compound; space group; system; experiment; functional; remark; result
MgF2; -; film, in (110) orientation,, about 10 Å thick, with Br for the outermost F; -; TASK; -; calculated E_g^dir 4.025 eV
CsPdBr3; C2/m; (010) surface, 5.4 Å film; -; HSE12+SOC; -; calculated E_g^dir 3.502 eV
PbCd4Te5; Imm2; -; -; HSE12; -; calculated E_g^dir 2.267 eV
monoclinic BaCa4Te5; C2/m; -; -; HSE12s; -; calculated E_g^dir 2.810 eV
tetragonal Ag2InGaTe4(100) surface; I-42m; 15.7 Å film; AgGa0.5In0.5Te2 (alloy, I-42d): band gap 1.12 eV (film, 295 K, optical absorption edge); WC; -; calculated E_g^dir 0.603 eV
Cs2RbI3; Immm; (100) surface, 5.3 Å film; -; HSE06; -; calculated E_g^dir 4.623 eV
monoclinic Ba2CdB2O6(100) surface; C2/m; 4.2 Å film; -; HSE03; -; calculated E_g^dir 3.226 eV
orthorhombic Ga5P2Sb3(100) surface; Imm2; 8.3 Å film; GaP0.40Sb0.60 (alloy, zinc blende, F-43m): band gap 1.04 eV (film, 300 K, spectroscopic ellipsometry); HSEsol; -; calculated E_g^dir 1.412 eV
hexagonal YScCTe(11-20) surface; P6_3mc; 7.3 Å film; -; HSE06; -; calculated E_g^dir 2.207 eV
Ga2NAs; R3m; (11-20) surface, 3.6 Å film; -; LDA; -; calculated E_g^dir 2.215 eV
Ba2MgS2I2; I4/mmm; (100) surface, 5.0 Å film; -; HISS; -; calculated E_g^dir 4.334 eV
monoclinic TaWReS6; Cm; two-dimensional structure, 2 layers; -; vdW-DF2; -; calculated E_g^dir 1.085 eV
In2PSb; -; film, in (110) orientation,, about 9 Å thick, with As for the outermost P; -; PBEsol; -; calculated E_g^dir 0.961 eV
Rb3TaSe2Po2; Fmm2; (110) surface, 8.5 Å film; -; PBEsol; -; calculated E_g^dir 1.691 eV
In2GaAlTe4; I-42m; (100) surface, 8.3 Å film; -; HISS; -; calculated E_g^dir 1.138 eV
monoclinic HfZrS4; C2/m; -; -; rVV10; -; calculated E_g^dir 0.854 eV
monoclinic CoTeI; P2_1/m; -; -; HSE06; -; "calculated E_g^dir 1.418 eV; direction-averaged hole mass m_h (harmonic mean) 0.918 mₑ"
Ga5PAs2Sb2; I-4m2; -; -; HSEsol; -; calculated E_g^dir 0.764 eV
rhombohedral LaTlSSe(11-20) surface; R3m; 10.7 Å film; -; HSE06; -; calculated E_g^dir 2.352 eV
monoclinic GaAl3P2Sb2; Cm; -; -; HSE06; -; "calculated E_g^dir 1.416 eV; direction-averaged hole mass m_h (harmonic mean) 0.233 mₑ"
orthorhombic MgZnS2; Pnma; -; -; r²SCAN+D3(BJ)-ATM; -; calculated E_g^dir 3.185 eV
CsAcSSe; R3m; (11-20) surface, 4.5 Å film; -; PBEsol; -; calculated E_g^dir 2.465 eV
monoclinic ScGaN2(010) surface; Cm; 5.1 Å film; -; HSE06; -; calculated E_g^dir 2.550 eV
BaAsF; Cmcm; (001) surface, 6.5 Å film; -; vdW-DF; doubtful: the gap is so narrow that the bands may be crossed or inverted; calculated E_g^dir 0.103 eV